wurtzite AlAs (P63mc); r²SCAN; lattice parameter a: 4.005 Å; lattice constant c: 6.586 Å; mass density: 3.700 g/cm³; mean nearest-neighbour (NN) spacing: 2.456 Å; d_min(As–first shell): 2.456 Å; largest As–ligand distance in the first coordination shell: 2.466 Å; vs experiment: AlAs (F-43m): density 3.73 g/cm³ (300 K)
ZrTiTe4 (P2/m), -2% [001] uniaxial strain; r2SCAN+D3(BJ); lattice parameter a: 6.634 Å; lattice parameter b: 3.904 Å; lattice constant c: 6.603 Å; mass density: 6.308 g/cm³; mean nearest-neighbour (NN) spacing: 2.798 Å; d_min(Zr–first shell): 2.853 Å; vs experiment: ZrTiTe4 (P2/m): c = 6.55 Å (X-ray diffraction, on the paper's own axes)